Calculated properties

r²SCAN gives HfB4O8 (space group C2/c) a calculated band gap of 4.43 eV.
DD-r²SCANH with spin-orbit coupling predicts that CdZn3O4 (space group I-42m) has a calculated band gap of 2.33 eV. Measurements on CdZn3O4 (alloy, P63mc) find a band gap of 2.46 eV (film, near-band-edge luminescence).
r²SCAN0 predicts that rhombohedral barium zinc palladium fluoride (BaZn6Pd7F42) (space group R-3, no. 148) has a calculated band gap of 5.22 eV.
HSE predicts that trigonal Ge3Si (space group P3m1, no. 156) has a calculated band gap of 0.65 eV.
HSE gives rhombohedral thulium aluminum oxide (Tm3AlO6) (space group R-3, no. 148) (remark: 4f levels left out) a calculated band gap of 6.34 eV.
HSE predicts that cubic calcium cadmium sulfide (Ca3CdS4) (space group Pm-3m, no. 221) has a calculated band gap of 1.18 eV.
r²SCAN predicts that monoclinic Al2ZnSiN4 (space group Cm, no. 8) has a calculated band gap of 4.20 eV.
HSE gives triclinic Hg11O4I2BrCl (space group P1, no. 1) a calculated band gap of 2.05 eV.
HSE predicts that hexagonal Pd2SbTe2 (space group P63/mmc, no. 194) has a calculated band gap of 0.00 eV.
HSE predicts that Ba4Ni3O10 (space group Cmce) has a calculated band gap of 1.94 eV.
HSE predicts that AlMo2C MAX phase (space group P63/mmc, no. 194) has a calculated band gap of 0.00 eV.
r²SCAN gives triclinic SnZn19CuGe19N40 (space group P1, no. 1) a calculated band gap of 0.45 eV.
HSE gives PuCl5 (space group C2/c) a calculated band gap of 2.02 eV.
HSE predicts that LiGeS2 (space group P-1) has a calculated band gap of 3.02 eV.
r²SCAN gives NiPt2Te3 (space group C2/m) a calculated band gap of 0.00 eV.
HSE predicts that monoclinic scandium aluminum oxide (ScAlO3) (space group C2/m, no. 12) has a calculated band gap of 6.12 eV.
an optimally tuned hybrid gives trigonal Dy4O5S (space group P-3m1, no. 164) (remark: 4f levels left out) a calculated band gap of 5.10 eV.
HSE gives tetragonal CuNa2SbS4 (space group I-4, no. 82) a calculated band gap of 2.12 eV.
HSE gives orthorhombic Ge2TeS3 (space group Cmm2, no. 35) a calculated band gap of 0.65 eV.
HSE gives Aurivillius-phase W2Bi2O9 (space group Pbcn, no. 60) a calculated band gap of 3.77 eV. As measured, W2Bi2O9 (aurivillius-like) has a band gap of 3.0 eV.
HSE predicts that PmSmF6 (space group P321) (remark: 4f levels left out) has a calculated band gap of 10.07 eV.
G0W0 with spin-orbit coupling predicts that sillenite TiBi12O20 has a calculated band gap of 3.42 eV. As measured, TiBi12O20 (I23) has a band gap of 3.1 eV (optical absorption edge).
r²SCAN predicts that quaternary Heusler SnNiCoMn (space group F-43m, no. 216) has a calculated band gap of 0.00 eV.
an optimally tuned hybrid with spin-orbit coupling predicts that beta-Y2Si2O7 has a calculated band gap of 8.11 eV.